HSE predicts that monoclinic potassium nickel palladium oxide K3NiPd2O6 [C2/m] has a highest Ni on-site moment magnitude within atom-centered spheres of 1.71 μ_B and a highest Pd on-site moment magnitude within atom-centered spheres of 0.32 μ_B.
HSE gives orthorhombic BaNi(SeO3)2 [Pnma] a highest Ni on-site moment magnitude within atom-centered spheres of 1.73 μ_B.
HSE gives orthorhombic BaCu2Si2O7 [Pnma] a highest Cu on-site moment magnitude within atom-centered spheres of 0.74 μ_B. As measured, BaCu2Si2O7 (Pnma) has an ordered moment of 0.15 μB (orthorhombic, single crystal, for Cu, 1.5 K, neutron diffraction).
HSE gives orthorhombic In2(O2)F6 [Fmmm] a highest O on-site moment magnitude within atom-centered spheres of 0.56 μ_B.
HSE gives triclinic scandium chromium vanadium oxide ScCrV2O6 [P1] a highest Cr on-site moment magnitude within atom-centered spheres of 2.44 μ_B and a highest V on-site moment magnitude within atom-centered spheres of 1.50 μ_B.
HSE gives monoclinic AgW(PO4)2 [C2/m] a highest W on-site moment magnitude within atom-centered spheres of 0.45 μ_B.
HSE predicts that Li3Cu2FeO6 [C2/m] has a highest Fe on-site moment magnitude within atom-centered spheres of 4.03 μ_B, a highest Cu on-site moment magnitude within atom-centered spheres of 1.07 μ_B and a highest O on-site moment magnitude within atom-centered spheres of 0.47 μ_B.
HSE predicts that neodymium orthoferrite (NdFeO3) (remark: 4f moments left out) has a highest Fe on-site moment magnitude within atom-centered spheres of 3.98 μ_B. As measured, it has an ordered moment of 4.6 μB (orthorhombic perovskite, for Fe, neutron diffraction).